Computed values

Crystal	Space group	System	Functional	Remark	Result	measured
SnSSe	P2$_{1}$/m	-	rev-vdW-DF2	-	formation enthalpy -0.37 eV per atom	-
GaYN$_{2}$	P2/m	-	r2SCAN0	-	calculated lowest direct band-gap energy E$_{dir}$ 3.088 eV	-
GaCu$_{2}$BaS$_{4}$	I$\bar{4}$2m	-	DFT (PBEsol)	-	mean atomic volume 20.3 Å³/atom	-
Ga$_{6}$P$_{2}$As$_{3}$Sb	Pmm2	-	DFT (PBEsol)	-	calculated lowest direct band-gap energy E$_{dir}$ 0.250 eV	-
PtPd$_{5}$	Cmmm	-	DFT (r2SCAN)	-	mean atomic volume 15.0 Å³/atom	-
Co$_{4}$Si	I4/m	-	DFT (r2SCAN)	-	lowest zone-centre optic mode frequency (negative when imaginary) 180.9 cm-1	-
N	P6$_{3}$/mmc	under an applied pressure of 0.5 GPa	HSE06+D3	-	calculated lowest direct band-gap energy E$_{dir}$ 9.129 eV	N2 (Pa-3): optical gap = 8.5 eV (film, 6 K, VUV absorption)
V$_{2}$TaC$_{2}$	Immm	-	hybrid DFT (HSE06)	-	lowest zone-centre optic mode frequency (negative when imaginary) 144.1 cm-1	-
In2Al	P4/mmm	-	AM05	-	calculated band gap 0.00 eV	-
SnO$_{2}$	Fddd	-	G0W0+BSE	-	n$_{BSE}$(589 nm) 1.939	SnO2 (tetragonal, P42/mnm): refractive index = 1.996 (at 589 nm)
PbZnLiNaSe$_{4}$	Pc	-	vdW-DF3-opt2	-	directionally averaged hole effective mass (harmonic mean) 0.405 m0	-
MoPb$_{2}$CaO$_{6}$	C2/m	-	MS-PBEl	-	mean atomic volume 14.6 Å³/atom	-
MoTa2W3	P2/m	-	BEEF-vdW	-	density of electronic states g(E) within roughly 0.2 eV on either side of the Fermi level 0.493 states/eV per atom	-
In4S2Te3Se	P1	-1% biaxial strain in the (010) plane	DFT (r2SCAN)	-	lowest zone-centre optic mode frequency (negative when imaginary) 34.08 cm-1	-
Zn$_{3}$Cd$_{3}$SeTe$_{5}$	P3m1	under an applied pressure of 1.5 GPa	DFT (PBEsol)	without LO-TO splitting	highest Γ-point phonon frequency 224 cm-1	-
GaMn	P2$_{1}$3	-	DFT (r2SCAN)	-	a 4.876 Å; density ρ 7.144 g/cm3; average nearest-neighbour interatomic distance 2.582 Å	-